Formula, Symmetry, Case, Method, Remark, Result, measured
Al₂NV₃, P4₁32, biaxially strained by +2% in the (001) plane, revPBE, -, density of states within about 0.4 eV of the Fermi energy 0.630 states/eV per atom, -
CaCdSSe, Pmm2, -, LDA, -, V/N 28.1 Å³ per atom, -
GeSi, P3m1, +3.6% axial strain along [112̄0] at fixed cross-section, GFN1-xTB (tight binding), doubtful: the gap is so narrow that the bands may be crossed or inverted, theoretical minimum direct band gap 0.225 eV, -
AlC₂SiTi₄, Pm, under an applied pressure of 15 GPa, r²SCAN, -, density of states within about 0.2 eV of the Fermi energy 0.356 states/eV per atom, -
C₅Si₃Sn₂, R3m, -, PET-OMAD-S (machine-learned potential), -, elastic modulus C44 95.05 GPa, -
BiInSe₃, -, ultrathin sheet, SevenNet-0 (machine-learned potential), -, mean in-plane stiffness (2D Young's modulus) 40.48 N/m, -
Ga₂InO₆Sc, R3, under an applied pressure of 6 GPa, GGA-PBEsol, -, V/N 10.5 Å³ per atom, -
rutile O₂W, -, -, GGA-PBEsol, -, density of states within about 0.2 eV of the Fermi energy 0.241 states/eV per atom, -
BiSb, P4/mmm, -, r2SCAN+rVV10, -, V/N 31.8 Å³ per atom, -
AsGa₄PSb₂, P3m1, -, PET-MAD-S 1.6 (machine-learned potential), -, wavenumber of the lowest-lying optical phonon at the Brillouin zone centre (negative if imaginary) 42.95 1/cm, -
Pb₂ScSe₆Ta, Fm3̄m, -, GGA-PBEsol, -, V/N 25.9 Å³ per atom, -
ZrSe2, P42/nmc, -, HSE06@PBE, -, theoretical band gap 1.16 eV, ZrSe2 (P-3m1): band gap 1.18 eV
GeMg₂O₆Si, Cc, +3.6% uniaxial deformation along [010], GGA-PBEsol, -, theoretical band gap 3.54 eV, -
NbSe₂, -, ultrathin sheet, GGA-PBEsol, -, vacuum work function 5.57 eV, -
C₆HfTa₅, P3̄m1, -, GGA-PBEsol, doubtful: it includes the strain energy of another functional's geometry, enthalpy of formation -0.74 eV per atom, -
GaN₄Sc₂Y, P4/mmm, -, GW (G0W0@PBE), -, theoretical band gap 0.95 eV, -
YGaO3, C2/m, -, mBJ, -, conduction-band effective mass 0.51 m₀, -
InGa2P3, R3, -, GGA-PBEsol, -, V/N 21.8 Å³ per atom, -
O₈Ti₃Zr, C222, +1.5% axial strain along [010] at fixed cross-section, r2SCAN+rVV10, doubtful, harmonic average of the effective mass of holes over crystal directions 2.574 m₀, -
InGaP2, P-4m2, on the lattice of InGaAs2, PBE0, -, theoretical minimum direct band gap 1.944 eV, "unstrained Ga0.5In0.5P (alloy, F-43m): band gap 1.9 eV (298 K, direct, random alloy (disordered Ga/In))"
Al₂GaN₄Sc, P4̄2m, under an applied pressure of 15 GPa, GGA-PBEsol, -, ΔV/V -6.946 %, -
Ge₃N₄O₂Si, P1, +0.8% uniaxial deformation along [010], GGA-PBE, -, total energy per atom referenced to zero strain 0.370 meV per atom; axial stress under uniaxial loading (tensile positive) 1.219 GPa, -
InN₂Sc, R3̄m, -, LDA, -, harmonic average of the effective mass of holes over crystal directions 0.411 m₀, -
In4AsN3, P-43m, +0.75% uniaxial strain along [111], GGA-PBE, -, wavenumber of the lowest-lying optical phonon at the Brillouin zone centre (negative if imaginary) 82.27 1/cm, -